{"compound": "Pt2GeSi", "space_group": "Pmn21", "system": "+0.75% biaxial strain in the (010) plane", "method": "GGA-PBE", "maximum first-shell bond length around germanium [Å]": 3.001, "ε⊥ (normal to the (010) plane) [%]": -0.880}
{"compound": "Zn2HfSnO6", "space_group": "R3", "system": "-1% biaxial strain in the (0001) plane", "method": "GGA-PBEsol", "volume [Å^3/atom]": 11.3}
{"compound": "WSi₂", "space_group": "P6/mmm, No. 191", "method": "GGA-PBEsol", "mass per unit volume [g/cm^3]": 9.680, "mean nearest-neighbour distance [Å]": 2.512, "a [Å]": 4.297, "cell length c [Å]": 2.575, "minimum pair distance r_min around W sites [Å]": 2.575, "measured": "WSi2 (I4/mmm): density 9.8 g/cm³"}
{"compound": "Ag3Cd", "space_group": "Pnnm", "system": "+1% biaxial strain in the (100) plane", "method": "GGA-PBE", "theoretical Eg [eV]": 0.00}
{"compound": "ordered Ga₀.₅Sc₀.₂₅In₀.₂₅N", "space_group": "P2/m, No. 10", "method": "LDA", "volume [Å^3/atom]": 10.5}
{"compound": "CuPt-type In₀.₅Al₀.₅P", "system": "at a pressure of 0.5 GPa", "method": "GGA-PBEsol", "relative change in volume ΔV/V0 [%]": -0.643}
{"compound": "ordered Ba₀.₅Sr₀.₅ZrO₃", "space_group": "Pmm2, No. 25", "method": "revTPSS", "theoretical Eg [eV]": 3.35}
{"compound": "In₂ScLaO₆", "space_group": "P6̄m2, No. 187", "method": "r²SCAN", "B0 [GPa]": 136}
{"compound": "Ta₄BC", "space_group": "P4/nbm, No. 125", "method": "r²SCAN", "theoretical Eg [eV]": 0.00}
{"compound": "ScSn₂VO₆", "space_group": "P4/mmm, No. 123", "method": "PET-OMat-S (machine-learned potential)", "remark": "without LO-TO splitting", "highest-frequency Γ mode without LO–TO splitting [1/cm]": 721}
{"compound": "SrPdCdGa₂", "space_group": "P4/nmm, No. 129", "method": "MACE-MPA-0 (machine-learned potential)", "volume [Å^3/atom]": 22.6}
{"compound": "SbTaO4", "space_group": "Cmmm", "method": "r²SCAN", "theoretical Eg [eV]": 1.06, "measured": "SbTaO4 (Pna21): band gap 3.7 eV (powder, diffuse reflectance)"}
{"compound": "L10 CoPt", "system": "at a pressure of 6 GPa", "method": "GGA-PBE", "theoretical Eg [eV]": 0.00, "measured": "CoPt (phase not stated) at ambient pressure: band gap 0 eV (metallic, no gap)"}
{"compound": "InGa4AlAs6", "space_group": "P3m1", "system": "-1% uniaxial strain along [0001]", "method": "GGA-PBEsol", "remark": "doubtful: the gap is so narrow that the bands may be inverted", "me* [m0]": 0.03}
{"compound": "CaZn₅O₆", "space_group": "P3m1, No. 156", "method": "r²SCAN", "remark": "without LO-TO splitting", "highest-frequency Γ mode without LO–TO splitting [1/cm]": 620}
{"compound": "SrAu5", "space_group": "P6/mmm", "system": "+1.5% uniaxial strain along [0001], other dimensions held", "method": "PW91", "density of states within about 0.2 eV of the Fermi energy [states/eV per atom]": 0.332}
{"compound": "Pb₃C₂Ge", "space_group": "P3m1, No. 156", "method": "GGA-PBE", "volume [Å^3/atom]": 23.6}
{"compound": "ordered Ta₀.₇₅Nb₀.₂₅C", "space_group": "Fmmm, No. 69", "method": "GGA-PBEsol", "a [Å]": 6.274, "length of lattice vector b [Å]": 6.279, "cell length c [Å]": 8.900, "mass per unit volume [g/cm^3]": 12.95, "mean nearest-neighbour distance [Å]": 2.216}
{"compound": "ordered Sn₀.₁₂₅Ge₀.₁₂₅Si₀.₇₅", "space_group": "Pm, No. 6", "system": "+1.5% strain applied along the [010] axis", "method": "GGA-PBEsol", "maximum first-shell bond length around germanium [Å]": 2.568, "average strain perpendicular to the loading direction [%]": -0.353}
{"compound": "FeSi-type CoGe", "system": "at a pressure of 20 GPa", "method": "GGA-PBE", "lowest Γ-point phonon frequency excluding acoustic modes (imaginary reported as negative) [1/cm]": 157.6}
{"compound": "TaSiC2", "space_group": "P3m1", "method": "PET-MAD-S 1.6 (machine-learned potential)", "modulus of rigidity (Hill average) [GPa]": 115.5, "aggregate Young's modulus Y (VRH) [GPa]": 293.4, "single-crystal elastic constant C11 [GPa]": 382.9, "single-crystal elastic constant C12 [GPa]": 103.5, "single-crystal elastic constant C13 [GPa]": 126.6, "single-crystal elastic constant C33 [GPa]": 442.2}
{"compound": "TaV₂MoSe₆", "space_group": "R3, No. 146", "system": "(0001) in-plane biaxial strain of +2.25%", "method": "GGA-PBEsol", "remark": "doubtful: the smearing may have much effect on the result", "magnetic moment per atom [μB/atom]": 0.27}
{"compound": "ordered Ba₀.₅Sr₀.₅CrO₃", "space_group": "Fm3̄m, No. 225", "system": "(001) in-plane biaxial strain of +2%", "method": "GGA-PBE", "remark": "doubtful: differences from other cells or methods may come from unequal k-meshes, smearings or other settings", "largest local magnetic moment (spin contribution) [μ_B]": 1.415}
{"compound": "Ba2PbSnO6", "space_group": "Fm-3m", "method": "r²SCAN", "remark": "without LO-TO splitting", "highest-frequency Γ mode without LO–TO splitting [1/cm]": 713}
{"compound": "LiLaMo2O8", "space_group": "I-4", "method": "LAK", "me* [m0]": 3.85}
{"compound": "CuGaO₂", "space_group": "P3m1, No. 156", "method": "PBE+D3", "remark": "doubtful: it includes the strain energy of another functional's geometry", "ΔEf [eV per atom]": -1.03}
{"compound": "BiTaSe₄", "system": "atomically thin sheet, +1% in-plane uniaxial strain perpendicular to the shortest lattice vector", "method": "GGA-PBE", "density of states within about 0.2 eV of the Fermi energy [states/eV per atom]": 0.286, "strain energy per atom [meV/atom]": 0.622, "in-plane uniaxial stress (+ tensile, − compressive) [N/m]": 0.550}
{"compound": "Hf₂ZrNbO₈", "space_group": "C222, No. 21", "method": "MACE-MPA-0 (machine-learned potential)", "remark": "without LO-TO splitting", "highest-frequency Γ mode without LO–TO splitting [1/cm]": 637}
{"compound": "ZrNi6Si6", "space_group": "P6/mmm", "method": "GGA-PBEsol", "density of states within about 0.4 eV of the Fermi energy [states/eV per atom]": 0.568}
{"compound": "SiGe2C", "space_group": "P-4m2", "method": "PET-MAD-S 1.6 (machine-learned potential)", "volume [Å^3/atom]": 16.3}
{"compound": "LiMnO2", "space_group": "P2/c", "system": "+3% shear strain between [001] and [010]", "method": "GGA-PBE", "largest local magnetic moment (spin contribution) [μ_B]": 3.443, "strain energy per atom [meV/atom]": 1.551, "shear stress [GPa]": 1.756, "measured": "LiMnO2 (Pmmn): ordered moment 3.69 μB (for Mn, at 11 K, by neutron diffraction, on a powder)"}
{"compound": "Mo3ReS6Se2", "space_group": "Cm", "system": "-2.25% biaxial strain in the (100) plane", "method": "PBE+D3(BJ)", "density of states within about 0.4 eV of the Fermi energy [states/eV per atom]": 0.217, "strain energy per atom [meV/atom]": 13.28, "avg. in-plane stress (+ = tension) [GPa]": -5.454}